At the HSE06 level, MgVO3 in P-1, triclinic shows a calculated VBM–CBM gap of 3.01 eV.
According to r2SCAN, IrPd12Cu7Au12 in Pm-3m, cubic has a calculated VBM–CBM gap of 0.00 eV.
At the r²SCAN+rVV10 level, rocksalt LaO shows a calculated VBM–CBM gap of 0.00 eV. In experiments on it, the band gap is 0 eV (NaCl type, metallic, no gap).
At the HSE06 level, BiMgSbO6 in P4_2nm, tetragonal shows a calculated VBM–CBM gap of 1.79 eV.
At the DD-r²SCANH with spin-orbit coupling level, NbVO5 in Pnma, orthorhombic shows a calculated VBM–CBM gap of 3.94 eV.
According to r²SCAN0, SnSi23O48 in C2/m, monoclinic has a calculated VBM–CBM gap of 8.87 eV.
At the HSE06 level, Ba16HgPt7O24 in P2/m, monoclinic (no spin) shows a calculated VBM–CBM gap of 1.27 eV.
At the rev-vdW-DF2 level, Sr4Sm4Ga3AlO16 in P4mm, tetragonal (remark: 4f levels left out) shows a calculated VBM–CBM gap of 1.82 eV.
At the DD-r²SCANH with spin-orbit coupling level, ordered In0.5Ga0.5F2 in P2_1/c, monoclinic shows a calculated VBM–CBM gap of 3.97 eV.
According to HSE06, CuMg5O6 in C2/m has a calculated VBM–CBM gap of 3.63 eV.
At the HSE06 level, MgSc2Se4 in Pmma, orthorhombic shows a calculated VBM–CBM gap of 1.47 eV. Experimentally, MgSc2Se4 (Fd-3m) has a band gap of 2.3 eV (powder, optical absorption).
At the HSE06 level, MgSbF5 in P4/n, tetragonal shows a calculated VBM–CBM gap of 6.49 eV.